Simulation summary

- MgZn₂O₃ (space group I4̄m2): GGA-PBEsol θ_D from elastic constants 432.6 K
- Ta₂NbN₃ (space group P6̄2m): GGA-PBEsol bulk resistivity × MFP, c direction 32.79 10⁻¹⁶ Ω m²
- AlB2-type TaB2 (space group P6/mmm): GGA-PBE average volume per atom 9.1 Å^3/atom; vs experiment: volume 8.98 Å³/atom (diffraction)
- RuMo (space group R-3m): GGA-PBEsol minimum optical phonon frequency ω_min at the Γ point (imaginary modes negative) 113.8 1/cm, phonon-limited in-plane resistivity ρ_ab at room temperature 13.56 μΩ-cm, e-ph resistivity at room temperature (I ∥ c) 19.59 μΩ-cm, electron-phonon coupling parameter 1.075, mean free path of electrons at room temperature 4.145 nm
- rock-salt SrO, ε_biax = -3% in the (001) plane, all other strains zero: GGA-PBE theoretical direct gap E_g,dir 3.327 eV; vs experiment: unstrained SrO (NaCl type, Fm-3m): smallest direct gap 5.79 eV (single crystal, 2 K, direct gap at X point)
- RbYS₂ (space group R3̄m), ε_biax = +1.6% in the (0001) plane, all other strains zero: HSE06@PBE theoretical energy gap 3.44 eV; vs experiment: RbYS2 (R-3m): band gap 4.04 eV (doped, band edge in photoluminescence excitation)
- Pb₃CdTe₄ (space group R3̄m): PET-OMAD-S (machine-learned potential) B_0 43 GPa
- GaBNP (space group P3m1), biaxially strained by -3% in the (0001) plane: GGA-PBEsol B_0 204 GPa